crystal	symmetry	case	functional	remark	highest-frequency Γ mode without LO–TO splitting [1/cm]	expt.
Ti3Mo3Ge2Si	P-62m, No. 189	-2% strain applied along the [0001] axis	DFT-r2SCAN	without LO-TO splitting	453	-
chalcostibite copper antimony disulfide	-	-	DFT-r2SCAN	without LO-TO splitting	341	CuSbS2 (chalcostibite, Pnma): highest zone-centre phonon 335 cm⁻¹ (film, Raman)